DFT results

crystal	symmetry	system	method	remark	result	measured
MnAu2Ag6	P-1	-2% uniaxial strain along [100]	HSE	-	magnetic moment 0.51 μB/atom	-
rubidium zinc tin telluride Rb2ZnSnTe4	I-42m	-	PET-OMAD-S+D3(BJ) (machine-learned potential)	-	bulk modulus 24 GPa	-
intermetallic CrPb2	P6222	-	GGA-PBEsol	-	volume 24.3 Å³/atom	-
Z-phase CrNNb	-	+1% uniaxial strain along [110], other dimensions held	r²SCAN	-	mean distance to the nearest neighbour 2.078 Å; shortest distance from Nb to its first shell of neighbours 2.146 Å; longest distance from Nb to its first shell of neighbours 2.327 Å	-
CdSnSTe	R3m	on the lattice of PbSnSTe	HSE	-	theoretical smallest direct gap 0.675 eV	-
TiSe2	P63mc	+1.6% biaxial strain in the (0001) plane	HSE06+D3(BJ)	doubtful	theoretical band gap 0.29 eV	unstrained TiSe2 (1T, normal (undistorted) phase, P-3m1): band gap 0.08 eV (single crystal, ARPES)
intermetallic Fe5Co4Pt	P4/mmm	+1.2% uniaxial strain along [001]	GGA-PBEsol	-	lattice constant a 2.739 Å; lattice constant c 15.29 Å; density 10.28 g/cm³; mean distance to the nearest neighbour 2.441 Å; shortest distance from Pt to its first shell of neighbours 2.661 Å; longest distance from Pt to its first shell of neighbours 2.739 Å	-
ordered Zr0.2Ti0.8Te2	P-3m1	-	rVV10	-	volume 28.6 Å³/atom	-